| formula | space group | functional | ΘD (elastic) [K] | experiment |
|---|---|---|---|---|
| NiAuBi3 | P21/m | PBEsol | 142.4 | - |
| rhombohedral CaPdZnGe | R3m, No. 160 | PBEsol | 260.7 | - |
| Ca3BeN2O | P4/mmm | HSE06 | 566.6 | - |
| tetragonal MgScSi₂ | P4/mmm, No. 123 | HISS | 463.8 | - |
| Bi2Sb4O8Te | P-1 | PBEsol | 202.0 | - |
| trigonal SrSbBiO₆ | P312, No. 149 | PBEsol | 346.2 | - |
| tetragonal Na₂InGaTe₄ | I4̄, No. 82 | PBEsol | 113.5 | - |
| tetragonal Rb₂SeO₂F₄ | I4/mmm, No. 139 | HSE06 | 183.7 | - |
| SrPbTi2O6 | Pmm2 | PBEsol | 473.5 | - |
| tetragonal LiCuInAlSe₄ | I4̄, No. 82 | PET-OMat-S (machine-learned potential) | 244.4 | - |
| VRhGa | I4mm | PBEsol | 407.8 | - |
| orthorhombic Ga₂SSe₂ | Imm2, No. 44 | PBEsol | 247.4 | - |
| hexagonal LiBeAs | P6₃mc, No. 186 | PBEsol | 566.2 | - |
| monoclinic Ca₂Nb₂O₇ | C2/m, No. 12 | PBEsol | 383.4 | - |
| tetragonal MgY₂SiN₄ | I4̄2m, No. 121 | PBEsol | 377.9 | - |
| orthorhombic Mg₂Zn₃Se₄Te | Imm2, No. 44 | PBEsol | 241.3 | - |
| tetragonal TiCu₂Al | P4mm, No. 99 | PBEsol | 385.1 | - |
| rhombohedral CuSnPTe | R3m, No. 160 | PBEsol | 213.8 | - |
| monoclinic SrCO₃ | P2₁/m, No. 11 | MACE-MPA-0 (machine-learned potential) | 362.8 | - |
| tetragonal Sr₄PbS₅ | I4/mmm, No. 139 | PBEsol | 300.4 | - |
| orthorhombic NiSiGe | Pmn2₁, No. 31 | PBEsol | 440.7 | - |
| orthorhombic Cr₂NiAu₃Pd₂ | Fmmm, No. 69 | SevenNet-0 (machine-learned potential) | 218.4 | - |
| hexagonal Ca₄Ta₂O₉ | P6₃/m, No. 176 | PBEsol | 425.7 | - |
| tetragonal ZrHf₂Ru | P4mm, No. 99 | PBEsol | 293.7 | - |
| monoclinic Sr₃CaZn₂N₃Cl₃ | Cm, No. 8 | r2SCAN | 321.1 | - |
| hexagonal close-packed Pd | - | PBEsol | 263.8 | Pd (Fm-3m): Debye temperature = 274 K (compiled low-temperature limit) |
| trigonal KScS₂ | P3̄m1, No. 164 | BEEF-vdW | 384.0 | - |
| hexagonal Mg₄TeSe₃ | P6₃mc, No. 186 | PET-OMat-S (machine-learned potential) | 229.6 | - |
| orthorhombic Ba₃SrZnAu | Pmm2, No. 25 | MACE-MPA-0 (machine-learned potential) | 112.1 | - |
| cubic BaCaZnIn | F4̄3m, No. 216 | PBEsol | 195.1 | - |
| tetragonal Ag₄IClBr₂ | I4̄, No. 82 | HISS | 100.9 | - |
| orthorhombic TiSiC₂ | Pmn2₁, No. 31 | PBEsol | 668.1 | - |